How well do first-principles methods describe Th2Au (I4/mcm)?

Lattice constant c: calculated: r2SCAN meta-GGA 6.015 Å | lab: 5.95 Å; 5.989 Å (C16)
Volume: calculated: GGA-PBE 28.09 Å³/atom; GGA-PBEsol 26.76 Å³/atom; r2SCAN meta-GGA 27.97 Å³/atom; MACE-MPA-0 (machine-learned potential) 28.12 Å³/atom; r²SCAN+rVV10 27.49 Å³/atom | lab: 27.79 Å³/atom (diffraction)
Lattice constant a: calculated: r2SCAN meta-GGA 7.47 Å | lab: 7.42 Å (CuAl2 type); 7.462 Å (diffraction)
Superconducting temperature: calculated: isotropic Eliashberg theory in PBEsol 3.4 K; anisotropic Eliashberg theory in PBEsol 3.4 K | lab: 3.08 K
Band gap: calculated: DFT-LDA 0.00 eV; GGA-PBEsol 0.00 eV; optB86b-vdW 0.00 eV; GGA-PBE 0.00 eV; r²SCAN+rVV10 0.00 eV; r2SCAN meta-GGA 0.00 eV | lab: 0 eV (a metal, no gap)